Calculated properties

We ran r2SCAN on YHfGe2N5 (P21/m) and found that its average volume per atom is 12.0 A^3/atom.

When SrZrB2O6 (No. 148) is calculated with r2SCAN, the average volume per atom is 12.2 A^3/atom.

We ran r2SCAN+rVV10 on ScAuTe3 (No. 194) and found that its average volume per atom is 31.0 A^3/atom.

We ran r2SCAN on Be3Ru9O4 (No. 156) and found that its average volume per atom is 10.7 A^3/atom.

When Sn2CdAs2 (No. 123) is calculated with r2SCAN+rVV10, the volumetric mass density is 6.68 g cm⁻³, the decomposition energy (negative if stable) is 284 meV/atom, the cohesive energy Ec is 2.74 eV atom⁻¹ and the D(EF) is 0.33 per eV per atom.

When Hg2SrAs2 (No. 164) is calculated with r2SCAN+rVV10, the volumetric mass density is 8.23 g cm⁻³, the decomposition energy (negative if stable) is 44 meV/atom, the cohesive energy Ec is 2.43 eV atom⁻¹ and the D(EF) is 0.04 per eV per atom.

When Ga2O3 (No. 70) is calculated with r2SCAN, the theoretical bandgap is 3.03 eV. In experiments on Ga2O3 (beta (monoclinic), C2/m), the band gap is 4.7 eV (XPS O 1s energy loss).

We ran r2SCAN+U on V4Mn5Mg7O16 (No. 115) and found that its average volume per atom is 10.1 A^3/atom.

We ran r2SCAN+rVV10 on Y2SbTeCl (No. 160) and found that its average volume per atom is 30.8 A^3/atom.

When Ni4GdBa3Cs23F48 (No. 1) is calculated with r2SCAN+U (remark: the magnetic order is undecided), the largest atomic magnetic moment is 6.83 μB, the μ0M is 0.05 T and the energy by which FM order is favored over the best competing order is 0.0 meV per magnetic atom.

When Fe6Ca5O14 (No. 36) is calculated with r2SCAN, the volumetric mass density is 3.66 g cm⁻³, the decomposition energy (negative if stable) is 38 meV/atom and the cohesive energy Ec is 5.44 eV atom⁻¹.

When Sc3YO6(10-3) surface (No. 11) is calculated with r2SCAN, the surface energy γ is 1.45 J/m2.

We ran r2SCAN+rVV10 on GeTeS (No. 14) and found that its formation energy from the elements is -0.20 eV atom⁻¹.

We ran r2SCAN+rVV10 on MoMn3As3 (P-1) and found that its formation energy from the elements is -0.38 eV atom⁻¹.

We ran r2SCAN on GaCuSc6C2 (No. 225) (remark: the magnetic order is undecided) and found that its largest atomic magnetic moment is 0.15 μB, its μ0M is 0.13 T and its unsigned degree of spin polarisation at EF is 79 %.

We ran r2SCAN+rVV10 on TiPtF7 (No. 139) and found that its largest atomic magnetic moment is 0.40 μB, its μ0M is 0.00 T and its energy by which FM order is favored over the best competing order is -11 meV per magnetic atom.

We ran r2SCAN on MnNiSi (Pnma) and found that its largest atomic magnetic moment is 3.17 μB, its μ0M is 0.99 T, its unsigned degree of spin polarisation at EF is 13 % and its energy by which FM order is favored over the best competing order is 53 meV per magnetic atom. In experiments on it, the saturation moment per atom is 0.837 μB (orthorhombic Co2P type, powder, Faraday method).

When CoFeLu2C2 (No. 132) is calculated with PBEsol, the largest atomic magnetic moment is 0.96 μB, the μ0M is 0.00 T, the unsigned degree of spin polarisation at EF is 0.00 % and the energy by which FM order is favored over the best competing order is -10 meV per magnetic atom.

When BeGe2P2 (No. 3) is calculated with r2SCAN+rVV10, the average volume per atom is 18.4 A^3/atom.

When AlGaMgO4 (No. 91) is calculated with r2SCAN, the net spin moment is 0.00 μB/atom.

When Fe2CuCsSe3S (No. 44) is calculated with r2SCAN, the volumetric mass density is 4.96 g cm⁻³, the decomposition energy (negative if stable) is 77 meV/atom and the cohesive energy Ec is 3.70 eV atom⁻¹.

When CoSi2P3 (No. 44) is calculated with PBEsol, the formation energy from the elements is -0.24 eV atom⁻¹.

We ran r2SCAN on PbPdNd2 (No. 136) and found that its formation energy from the elements is -0.69 eV atom⁻¹.

When CoCO3F (P-1) is calculated with r2SCAN+U+rVV10, the formation energy from the elements is -1.55 eV atom⁻¹.